Simulation summary

r2SCAN+D3(BJ) gives the (001) surface plane of AuBa2O4 (space group I4/mmm, No. 139) (19.3 Å film) (remark: doubtful) a work function Φ of 3.1 eV.

DFT (r2SCAN) predicts that the (11-20) surface plane of CoFeTi2Sb2 (space group R3m, No. 160) (8.2 Å film) (remark: doubtful) has an electron affinity (EA) of 4.2 eV.

DFT-PBEsol gives a neutral In vacancy (site 4 of 4) in In7As5Sb2 (space group I-4m2) (28-atom cell, from the pure elements) an E_f of 3.3 eV.

BEEF-vdW gives ReGa3 (space group P42/mnm) (remark: doubtful: it includes the strain energy of another functional's geometry) a ΔH_f of 0.0 eV per atom.

DFT (r2SCAN) predicts that the He(i)^{×} defect in AlAuMoTi (space group Pmmm, No. 47) (32-atom cell) has a D(E) averaged from about 0.4 eV below to about 0.4 eV above E_F of 0.519 states/eV per atom.

HISS gives the (110) surface plane of Cu4Mo (space group I4/mmm, No. 139) (7.2 Å film) a D(E) averaged from about 0.2 eV below to about 0.2 eV above E_F of 0.445 states/eV per atom.

r2SCAN+SOC predicts that the Hg(Ga) defect (4-fold site) in Al4Ga3AgCa2 (space group C222, No. 21) (1 in 9) has an energy of substitution of 0.2 eV.

hybrid DFT (HSE06) gives a neutral Sb vacancy in GaAl2PSb2 (space group Cm) (30-atom cell, from the pure elements) (remark: doubtful: it includes the strain energy of another functional's geometry) an E_f of 3.6 eV.

SCAN+rVV10 predicts that the N(C) defect in AlV4C2P (space group P-6m2, No. 187) (1 in 8) has a D(E) averaged from about 0.4 eV below to about 0.4 eV above E_F of 0.511 states/eV per atom.

DFT (LDA) predicts that the V(N)^{×} defect in AlGaNSb (space group Cc, No. 9) (40-atom cell, from the pure elements) (remark: doubtful: it includes the strain energy of another functional's geometry) has an E_f of 2.3 eV.

DFT (r2SCAN) gives the (11-20) surface plane of InCdPSe (space group R3m, No. 160) (8.4 Å film) an electron affinity (EA) of 4.0 eV.

AM05 gives the (100) surface plane of TaTiAlO6 (space group P42nm, No. 102) (4.6 Å film) an IP of 7.7 eV.

DFT-PBEsol gives the Sn(Sb) defect in ordered Ga0.25Al0.75Sb (space group I-42m, No. 121) (1 in 20) (remark: doubtful) an energy of substitution of 0.9 eV.

DFT (r2SCAN) gives Fe substituting for V in tetragonal LaVO4 (space group I41/amd) (1 in 6) (remark: doubtful: two programs disagree under PBEsol) an energy of substitution of 6.1 eV.

DFT-PBEsol gives Cr2W3V3 (space group Immm, No. 71) a lowest optical phonon frequency at Γ (imaginary shown as negative) of 131.4 cm-1.

hybrid DFT (HSE06) predicts that the (100) surface of Hf4CN (space group I41md) (11.3 Å film) has a calculated band gap of 0.0 eV.

MS-PBEl predicts that the (110) surface of Heusler ZrNi2In (space group Fm-3m) (6.6 Å film) has a work function Φ of 3.8 eV.

DFT (LDA) gives the V(Ir)^{×} defect (next to 3 Fe, 3 Ir and 6 Rh) in Rh5Ir5Fe2 (space group P-1, No. 2) (36-atom cell, from the pure elements) (remark: not the ground state; doubtful: it includes the strain energy of another functional's geometry) an E_f of 2.5 eV.

DFT (r2SCAN) predicts that the (110) surface plane of ordered PbS0.5Se0.5 (space group I41/amd, No. 141) (8.5 Å film) has an IP of 4.8 eV.

r2SCAN+rVV10 predicts that ordered WS1.5Te0.25Se0.25 (space group Pm, No. 6) has a calculated band gap of 0.7 eV.

r2SCAN+D3(BJ) predicts that a neutral Ta interstitial in TaSnPt2Se8 (space group Pm) (24-atom cell, from the pure elements) has an E_f of 0.6 eV.

hybrid DFT (HSE06) gives Mg2GeO4 (space group P-3m1) a cell volume per atom of 11 Å³ per atom. In the lab, Mg2GeO4 (Fd-3m) shows a volume of 10.01 Å³/atom (diffraction).

DFT-PBEsol predicts that Ca5SrO6 (space group C2/m, No. 12) (remark: doubtful) has an effective mass of electrons of 0.54 mₑ.

optB88-vdW predicts that the V(Al)^{×} defect (next to 10 Al and 1 Co) in Al12CoMn (space group Amm2, No. 38) (28-atom cell, from the pure elements) (remark: doubtful: it includes the strain energy of another functional's geometry) has an E_f of -0.1 eV.